{"compound": "NaCl-type ScAs", "method": "PBEsol", "volume per atom [Å³/atom]": 19.9, "experimental value": "volume 20.39 Å³/atom (diffraction)"}
{"compound": "Mg2PCl", "space_group": "R3m, rhombohedral", "system": "-1.2% biaxial strain in the (0001) plane", "method": "PBE", "remark": "without LO-TO splitting", "ω_max(Γ) [1/cm]": 409}
{"compound": "Al2CoMn", "space_group": "P4/mmm, tetragonal", "method": "PBE", "net magnetic moment μ [μB per atom]": 0.55}
{"compound": "Ga2CS", "space_group": "R3m, rhombohedral", "method": "LDA", "unit-cell parameter c [Å]": 18.15, "ρ [g/cm3]": 4.823}
{"compound": "LiNi3Cu3Sn", "space_group": "Amm2", "method": "LDA", "DOS near E_F (about ±0.2 eV) [states/eV per atom]": 0.492}
{"compound": "Ge3SiO8", "space_group": "P2/m, monoclinic", "system": "+2% biaxial strain in the (100) plane, other dimensions held", "method": "LDA", "hole effective mass (harmonic mean over directions) [m₀]": 1.338}
{"compound": "Mo3Ti3Hf2N8", "space_group": "Pm, monoclinic", "system": "+1.5% uniaxial strain along [001]", "method": "PBE", "volume per atom [Å³/atom]": 10.6}
{"compound": "InPtLaSi2", "space_group": "Pmm2, orthorhombic", "system": "+2% uniaxial strain along [100]", "method": "LDA", "density of states at the Fermi level [states/eV per atom]": 0.372}
{"compound": "AlGa3N4", "space_group": "P3m1, trigonal", "method": "WC", "hole effective mass (harmonic mean over directions) [m₀]": 0.538}
{"compound": "Zn3S2Se", "space_group": "P3m1, trigonal", "system": "P3m1 order with 33% unlike pairs", "method": "r2SCAN", "lattice parameter a [Å]": 3.869, "unit-cell parameter c [Å]": 19.07, "ρ [g/cm3]": 4.558, "average distance from each atom to its closest neighbor [Å]": 2.352}
{"compound": "Fe2Pt3Ni3", "space_group": "Pmm2", "system": "+2.4% biaxial strain in the (001) plane", "method": "PBEsol", "lattice parameter a [Å]": 3.728, "b [Å]": 5.416, "unit-cell parameter c [Å]": 5.141, "ρ [g/cm3]": 13.97, "average distance from each atom to its closest neighbor [Å]": 2.483, "distance from platinum to the closest atom in its first coordination shell [Å]": 2.447}
{"compound": "NaPSeTe", "space_group": "P3m1, trigonal", "method": "LDA", "remark": "doubtful: the gap is so narrow that the bands may be crossed or inverted", "theoretical minimum direct band gap [eV]": 0.197}